How well do first-principles methods describe URu2Zn20 (Fd-3m)?

Band gap: experiment: 0 eV (a metal, no gap) | calculated: r²SCAN 0.00 eV